DFT results

Sr2RuAlO6 (space group Fm-3m), +1% biaxial strain in the (001) plane by DFT-PBEsol (remark: not the ground state) -> theoretical bandgap energy 0.00 eV
CaK2Se2 (space group P-3m1) by RS-DDH -> theoretical bandgap energy 3.45 eV
Ni5Co2Sn (space group I4/mmm), at 5 GPa by hybrid DFT (HSE06) -> theoretical bandgap energy 0.00 eV
La3AuN3 (space group P4/mmm) by rSCAN -> theoretical bandgap energy 0.00 eV
Ga4NP3 (space group P3m1), at 3 GPa by PBEsol+D3(BJ) -> theoretical bandgap energy 0.00 eV
Cd3ZnS4 (space group R-3m) by DFT (r2SCAN) -> theoretical bandgap energy 0.59 eV
rock-salt cadmium(II) sulfide by r²SCANh -> theoretical bandgap energy 1.31 eV [experiment: CdS (P63mc): band gap = 2.4 eV (295 K)]
L12 USn3 by rVV10 (remark: not the ground state) -> theoretical bandgap energy 0.00 eV [experiment: band gap = 0 eV (a metal, no gap)]
C4H3F2N (space group Pbca), at 2 GPa by DD-RSH-CAM -> theoretical bandgap energy 6.41 eV
Ir2AgCu3Al2 (space group R3m), biaxial ε_∥ = +2%, (0001) plane by DFT (r2SCAN) -> theoretical bandgap energy 0.00 eV
Ni3AuCu2 (space group P6/mmm) by LDA+SOC -> theoretical bandgap energy 0.00 eV
V7Ge (space group Pm-3) by WC -> theoretical bandgap energy 0.00 eV